Simulation summary

* Mo4S3Te5 (Cm), -0.75% uniaxial strain along [100]: HSE06@PBE computed bandgap 0.66 eV
* wurtzite AlP (P63mc), biaxial ε∥ = +2%, (0001) plane: revPBE+D3(BJ) computed bandgap 1.82 eV [experiment: unstrained AlP (F-43m): band gap 2.45 eV (300 K, indirect absorption edge)]
* C6GeSi5 (P31m), (10-10) biaxial strain, ε∥ = +1%, ε⊥ = 0: PBE+D3(BJ) computed bandgap 2.35 eV
* ordered Mo0.5W0.5O3 (P4/mmm): DFT-PBEsol computed bandgap 0.20 eV